Computed values

As measured, Pd7Se2 (P21/c) has a volume of 15.46 Å³/atom (diffraction). Within PBEsol, Pd7Se2 (P21/c) is found to have a volume of 15.3 Å³ per atom.

NiFeV4O12 (C2) was studied in r²SCAN+U, where its volume equals 13.4 Å³ per atom.

ZrVMo (Imma) was studied in r²SCAN, where its volume equals 17.4 Å³ per atom.

CaLa2Bi2 (P4/mbm) was studied in r²SCAN, where its volume equals 34.3 Å³ per atom.

Within r²SCAN, KGeSb (P63mc) is found to have a volume of 32.1 Å³ per atom.

Within r²SCAN, CaHoCd4 (Immm) is found to have a volume of 24.7 Å³ per atom.

Within r²SCAN+rVV10, KSc4S6 (Cmcm) is found to have a volume of 20.7 Å³ per atom.

Within r²SCAN, Cu8Os(BC2N2)(BC4N4)7(CN)N (P1) is found to have a volume of 15.7 Å³ per atom.

AlSe (P63/mmc) was studied in r²SCAN+rVV10, where its volume equals 25.0 Å³ per atom.

Within r²SCAN, BaCaO2 (Pnma) is found to have a volume of 17.6 Å³ per atom.

Ti6Al7 (P4/m) was studied in r²SCAN, where its volume equals 16.0 Å³ per atom.

Fe3Pd8 (Cmmm) was studied in r²SCAN, where its volume equals 14.3 Å³ per atom.

Within r²SCAN+U, Li2VO3 (Cmcm) is found to have a volume of 10.0 Å³ per atom.

CaHg3Se4 (P-43m) was studied in r²SCAN+rVV10, where its volume equals 30.4 Å³ per atom.

Within r²SCAN+rVV10, Sc10Ge3Te3 (P-62m) is found to have a volume of 21.1 Å³ per atom.

SnS2 (Fd-3m) was studied in r²SCAN+rVV10, where its volume equals 23.2 Å³ per atom.

Within r²SCAN+rVV10, HfTa2Te6 (C2/m) is found to have a volume of 28.2 Å³ per atom.

ScIn2S4 (Imma) was studied in r²SCAN+rVV10, where its volume equals 23.0 Å³ per atom.

Within r²SCAN, Mg2SnSiP4 (I-4) is found to have a volume of 22.8 Å³ per atom.

Within r²SCAN, Sr2FeReO6 (I4/m) is found to have a volume of 12.2 Å³ per atom.

Within HSE06, SrYScTe4 (P2/m) is found to have a volume of 34.7 Å³ per atom.

Within r²SCAN, TlPd3O4 (Fm-3m) is found to have a volume of 13.9 Å³ per atom.

Sr4Ca11TiO16 (I4/mmm) was studied in r²SCAN0, where its volume equals 14.3 Å³ per atom.

Within r²SCAN+rVV10, Bi5Fe2O12 (C2/m) is found to have a volume of 13.5 Å³ per atom.

Within r²SCAN+U, double perovskite Ca2CrSbO6 is found to have a volume of 11.5 Å³ per atom.

Ba24GeSi7O40 (I-4m2) was studied in r²SCAN0, where its volume equals 16.5 Å³ per atom.

Within r²SCAN, MgZn4O5 (P3m1) is found to have a volume of 11.8 Å³ per atom.

Measurements on K3SbS4 (Cmc21) find a volume of 29.12 Å³/atom (diffraction). Within r²SCAN, orthorhombic K3SbS4 is found to have a volume of 29.4 Å³ per atom.

Within r²SCAN+rVV10, Hf4GeC2 (Cmcm) is found to have a volume of 15.5 Å³ per atom.

Within r²SCAN, Ru5Rh4 (I4/mmm) is found to have a volume of 13.6 Å³ per atom.

YSc7B16 (P6/mmm) was studied in r²SCAN, where its volume equals 10.3 Å³ per atom.

orthorhombic perovskite CaHfO3 was studied in PBEsol, where its volume equals 12.6 Å³ per atom.